Computed values

Crystal & Symmetry & System & Theory & Remark & Result & expt. \\
\hline
Cu2O & Pn-3m & - & HSE & - & calculated widest gap near the Fermi level 2.034 eV; calculated gap between filled and empty levels 2.034 eV & band gap 2.02 eV \\
indium gallium phosphide InGa$_{5}$P$_{6}$ & P1 & As dopant on a P site ($\mathrm{As_{P}}$) (site 5 of 6), 1/12 substitution & HSE & - & calculated widest gap near the Fermi level 2.110 eV; calculated gap between filled and empty levels 2.110 eV & - \\
zinc-blende ZnS & - & Br dopant on a S site ($\mathrm{Br_{S}}$), 1/16 substitution & DFT-LDA & - & calculated widest gap near the Fermi level 2.186 eV; calculated gap between filled and empty levels 0.000 eV & undoped ZnS (zincblende, F-43m): band gap 3.8 eV (direct) \\
titanium tin selenide TiSnSe$_{4}$ & P3m1 & - & HSE & - & calculated widest gap near the Fermi level 0.654 eV; calculated gap between filled and empty levels 0.654 eV & - \\
magnesium zinc oxide Mg$_{5}$Zn$_{3}$O$_{8}$ & R3m & - & HSE & - & calculated widest gap near the Fermi level 4.242 eV; calculated gap between filled and empty levels 4.242 eV & - \\
Sb$_{2}$SSeI$_{2}$ & P2$_{1}$/m & - & PBE+D3 & - & calculated widest gap near the Fermi level 1.373 eV; calculated gap between filled and empty levels 1.373 eV & - \\
Cd2SSe & P3m1 & Ga substituting for Cd (next to 4 S), 6.25% Ga & r²SCAN & - & calculated widest gap near the Fermi level 0.877 eV; calculated gap between filled and empty levels 0.000 eV & - \\
lithium oxide Li$_{2}$O & R$\bar{3}$m & Zn dopant on a Li site ($\mathrm{Zn_{Li}}$), (111)-oriented, in-plane biaxial strain of +1.6%, 1 of 16 sites doped & PBEsol+D3(BJ) & doubtful: the moment doesn't fit the electron count, so bands are partly filled on this k-mesh & calculated widest gap near the Fermi level 3.444 eV; calculated gap between filled and empty levels 0.000 eV & undoped Li2O (Fm-3m): band gap 8.0 eV \\
zinc-blende GaP & F$\bar{4}$3m & Se dopant on a P site ($\mathrm{Se_{P}}$), 1/16 substitution & GGA-PBEsol & - & calculated widest gap near the Fermi level 1.294 eV; calculated gap between filled and empty levels 0.000 eV & undoped GaP (F-43m): band gap 2.26 eV (300 K) \\
lithium magnesium chloride Li$_{6}$MgCl$_{8}$ & I4/mmm & Na dopant on a Li site ($\mathrm{Na_{Li}}$), 1/12 substitution & revPBE & - & calculated widest gap near the Fermi level 6.026 eV; calculated gap between filled and empty levels 6.026 eV & - \\
In$_{2}$Ga$_{2}$SSe$_{3}$ & P3m1 & - & revPBE+D3 & - & calculated widest gap near the Fermi level 0.488 eV; calculated gap between filled and empty levels 0.488 eV & - \\
Na$_{3}$H$_{6}$VO$_{7}$ & R3 & - & AM05 & - & calculated widest gap near the Fermi level 3.940 eV; calculated gap between filled and empty levels 3.940 eV & - \\
vanadium chromium aluminum oxide VCr$_{2}$AlO$_{6}$ & R3 & Sn dopant on an Al site ($\mathrm{Sn_{Al}}$), 1/4 substitution & r²SCAN & not the ground state & calculated widest gap near the Fermi level 0.571 eV; calculated gap between filled and empty levels 0.000 eV & - \\
gallium aluminum arsenide GaAlAs$_{2}$ & P3m1 & - & HSE & - & calculated widest gap near the Fermi level 1.686 eV; calculated gap between filled and empty levels 1.686 eV & - \\
potassium lithium telluride KLiTe & P4/nmm & Pb dopant on a Li site ($\mathrm{Pb_{Li}}$), (001)-oriented, in-plane biaxial strain of +1.5%, 1 of 8 sites doped & HSE & doubtful: a missing or small moment may come from starting with too little spin, or none & calculated widest gap near the Fermi level 1.812 eV; calculated gap between filled and empty levels 0.000 eV; net spin moment of the cell 0.000 μB; largest spin moment on one atom 0.000 μB & - \\
B$_{3}$N$_{2}$P & Cm & - & PBE0@PBE & - & calculated widest gap near the Fermi level 2.582 eV; calculated gap between filled and empty levels 2.582 eV & - \\
WMoS2Te2 & - & sheet, under +2.4% of biaxial strain in its plane & DFT-LDA & - & calculated widest gap near the Fermi level 1.152 eV; calculated gap between filled and empty levels 1.152 eV & - \\
sodium indium cobalt oxide Na$_{3}$In$_{2}$CoO$_{6}$ & C2/m & N dopant on an O site ($\mathrm{N_{O}}$) (6-fold site), x_N = 16.7% & HSE & doubtful & calculated widest gap near the Fermi level 1.553 eV & - \\
Hg$_{3}$Zn$_{2}$CdS$_{3}$Se$_{3}$ & P31m & neutral S-on-Se antisite defect ($\mathrm{S_{Se}}$), calculated in a cell of 36 atoms & PBE0 & - & calculated widest gap near the Fermi level 1.980 eV; calculated gap between filled and empty levels 1.980 eV & - \\
potassium manganese vanadium oxide K$_{2}$MnV$_{2}$O$_{7}$ & P$\bar{4}$2$_{1}$m & Zr dopant on a vanadium site ($\mathrm{Zr_{V}}$), 1/4 substitution & HSE & doubtful & calculated widest gap near the Fermi level 1.649 eV & - \\
LiSbTe$_{2}$ & P$\bar{3}$m1 & neutral vacant Te site ($\mathrm{Va_{Te}}$), calculated in a cell of 36 atoms & HSE06@PBE & - & calculated widest gap near the Fermi level 0.845 eV; calculated gap between filled and empty levels 0.845 eV & - \\
Li2NbSbO6 & R3 & - & GGA-PBE & - & calculated widest gap near the Fermi level 2.657 eV; calculated gap between filled and empty levels 2.657 eV & - \\
GeSi$_{2}$N$_{4}$ & I$\bar{4}$2d & neutral Si-on-Ge antisite defect ($\mathrm{Si_{Ge}}$), calculated in a cell of 28 atoms & LDA (VWN) & - & calculated widest gap near the Fermi level 3.105 eV; calculated gap between filled and empty levels 3.105 eV & - \\
gallium aluminum nitride GaAl$_{2}$N$_{3}$ & P3m1 & - & HSE06@PBE & - & calculated widest gap near the Fermi level 4.504 eV; calculated gap between filled and empty levels 4.504 eV & GaAl2N3 (alloy, P63mc): band gap 4.87 eV (film, optical transmittance and reflectance) \\